formula, space group, system, expt., theory, result
TiNi4Au intermetallic, "F-43m, #216", 7.5 GPa, -, DFT-r2SCAN, electronic DOS in a window of about ±0.2 eV centered on the Fermi energy 0.591 states/eV per atom
NiPt intermetallic, "Pmma, #51", -, "Ni0.5Pt0.5 (alloy, Fm-3m): ordered moment 0.28 μB (for Ni, magnetic diffuse neutron scattering)", DFT-PBEsol, electronic DOS in a window of about ±0.2 eV centered on the Fermi energy 1.641 states/eV per atom; mean Fermi velocity ⟨vF⟩ 2.346 10⁵ m/s; spin polarization near EF -51.06 %; max. atomic spin moment ms 0.671 Bohr magnetons